Simulation summary

zinc metasilicate (ZnSiO3) (P-1, no. 2) / DFT-PBEsol (remark: doubtful) / hole effective mass (harmonic mean over directions): 2.208 m_0
MgPb2S2Se (I4/mmm, no. 139) / DFT-r2SCAN / enthalpy of formation: -0.92 eV per atom
BeZn3S3Se (R3m, no. 160) / DFT-r2SCAN / ρ_calc: 4.144 g/cm3 / mean NN distance: 2.264 Å / lattice parameter a: 3.769 Å / c-axis lattice parameter: 37.16 Å / mean distance d_avg of the 4 nearest atoms from the Be site: 2.218 Å
YTeBr (P4/nmm, no. 129) / DFT-r2SCAN (remark: without LO-TO splitting) / top zone-centre optical mode: 193 cm^-1
HfZr2S3Se3 (P3m1, no. 156) / r2SCAN+D3(BJ) / lattice parameter a: 3.715 Å / c-axis lattice parameter: 18.06 Å / ρ_calc: 5.337 g/cm3 / mean NN distance: 2.597 Å
CdIn2HfO6 (R3), on the lattice of CdIn2GeO6 / DD-r2SCANH / theoretical band-gap energy: 4.84 eV
HfPtSn2S8 (C2/m, no. 12) / r2SCAN+D3(BJ)-ATM+SOC (remark: doubtful: it includes the strain energy of another functional's geometry) / enthalpy of formation: -0.84 eV per atom
tantalum arsenide (TaAs) (I4_1md, no. 109), shear strain of +3% between the [001] and [110] directions / DFT (LDA) (remark: without LO-TO splitting) / top zone-centre optical mode: 266 cm^-1 [lab value: unstrained TaAs (non-centrosymmetric body-centred tetragonal, I41md): highest zone-centre phonon 260.9 cm⁻¹ (single crystal, 300 K, polarized Raman scattering)]
vanadium monosulfide (VS) (P-6m2, no. 187), using the TiS cell parameters / DFT-PBEsol / density of states N(E) averaged over approximately EF ± 0.2 eV: 0.876 states/eV per atom / average electron speed at the Fermi level: 3.105 10⁵ m/s / Drude ħω_p (rms average over x, y and z): 4.228 eV / ωp (basal plane): 3.789 eV / free-carrier plasma energy in the c direction: 4.991 eV / orientationally averaged ρλ figure of merit: 9.698 10⁻¹⁶ Ω m²
Cd2Zn2S3Se (P3m1) / PET-OMat-S (machine-learned potential) / Hill shear modulus: 20.12 GPa / Hill-averaged Young's modulus: 53.83 GPa / elastic tensor component C11: 79.84 GPa / elastic tensor component C12: 40.76 GPa / elastic tensor component C13: 37.50 GPa / elastic tensor component C33: 110.1 GPa
Ag3VS2Te2 (Cmm2, no. 35) / DFT-r2SCAN / ρ_calc: 4.902 g/cm3 / mean NN distance: 2.428 Å / lattice parameter a: 8.321 Å / unit cell dimension b: 9.172 Å / c-axis lattice parameter: 6.159 Å / mean distance d_avg of the 6 nearest atoms from the Ag site: 2.774 Å
BaZn2AlGe (Fmm2, no. 42) / DFT-PBEsol / mean atomic volume: 21.3 Å^3/atom
Bi5SbWO12 (P1, no. 1) / mTASK / theoretical band-gap energy: 3.08 eV
3C-silicon carbide / AM05 / mean atomic volume: 10.3 Å^3/atom [lab value: volume 10.35 Å³/atom (diffraction)]
Pb3SnS4 (R-3m, no. 166), using the Pb3SnSe4 cell parameters / DFT-PBEsol / theoretical band-gap energy: 0.28 eV
Hg2Ge2Bi3As (C2, no. 5) / DFT-HSE06 / mean atomic volume: 31.8 Å^3/atom
Mn3FeNi2 (P4/mmm), +1.5% biaxial strain in the (110) plane / DFT-r2SCAN / lattice parameter a: 2.916 Å / c-axis lattice parameter: 8.876 Å / ρ_calc: 7.437 g/cm3 / mean NN distance: 2.517 Å / shortest Ni–neighbor distance in the first coordination shell: 2.501 Å / maximum first-shell bond length around nickel: 3.006 Å
ZnVF6 (R-3m, no. 166) / DFT-PBEsol (remark: doubtful: the cell is unstable against strain in DFT) / elastic tensor component C11: -324.3 GPa / elastic tensor component C12: 531.0 GPa / elastic tensor component C13: 51.18 GPa / elastic tensor component C33: 79.80 GPa / elastic tensor component C44: -70.09 GPa
CdMg2STe2 (C222, no. 21) / DFT-HSE06 / lowest zone-center optical phonon frequency (negative if imaginary): 28.03 cm^-1
Cu2CdSiSe4 (Pmn2_1, no. 31), shear strain of +4.5% between the [100] and [001] directions / DFT-PBEsol / strain energy per atom: 3.061 meV/atom / σ_shear: 0.991 GPa
silver aluminate (AgAlO2) (P6_3/mmc, no. 194), shear strain of +2.25% between the [11-20] and [0001] directions / DFT-PBEsol / lowest zone-center optical phonon frequency (negative if imaginary): 50.80 cm^-1 / orientation-averaged phonon thermal conductivity at 300 K: 40.20 W/m·K / phonon thermal conductivity perpendicular to the c-axis at 300 K: 43.59 W/m·K / κL,c(300 K): 33.43 W/m·K / mean κ_lat of the monoisotopic crystal at T = 300 K: 40.72 W/m·K
V3IrGeSi3 (R3, no. 146) / DFT-r2SCAN (remark: without LO-TO splitting) / top zone-centre optical mode: 437 cm^-1
HfPtZn (P-62m, no. 189) / DFT-r2SCAN / mean atomic volume: 17.0 Å^3/atom
β-gallium oxide, -2.4% axial strain in the [100] direction / DFT-r2SCAN (remark: without LO-TO splitting) / top zone-centre optical mode: 763 cm^-1 [lab value: unstrained Ga2O3 (β, C2/m): highest zone-centre phonon 772 cm⁻¹ (298 K, Ag(10), highest Raman-active mode)]
Pd2Ag3 (R-3m, no. 166) / DFT-HSE06 / mean atomic volume: 16.4 Å^3/atom
Ca4Cl5F3 (Pm, no. 6) / DFT-r2SCAN (remark: doubtful) / hole effective mass (harmonic mean over directions): 4.225 m_0
ordered Mo0.75W0.25O3 (Cm, no. 8) / DFT-r2SCAN / shortest Mo–neighbor distance in the first coordination shell: 1.723 Å / maximum first-shell bond length around molybdenum: 1.789 Å
Cd2AlBiO6 (R3, no. 146) / DFT-PBEsol / enthalpy of formation: -1.49 eV per atom
LaRh2AsP (I4mm, no. 107) / MS1 / mean atomic volume: 18.1 Å^3/atom
Pd2AuZn3 (P4/mmm, no. 123) / DFT-r2SCAN / mean atomic volume: 14.5 Å^3/atom
hexagonal Ti3Sn / PET-OMat-S (machine-learned potential) / enthalpy of formation: -0.31 eV per atom
HfZrN (P3m1) / PET-OMat-S (machine-learned potential) / Hill shear modulus: 76.12 GPa / Hill-averaged Young's modulus: 195.8 GPa / elastic tensor component C11: 300.8 GPa / elastic tensor component C12: 77.19 GPa / elastic tensor component C13: 76.80 GPa / elastic tensor component C33: 307.8 GPa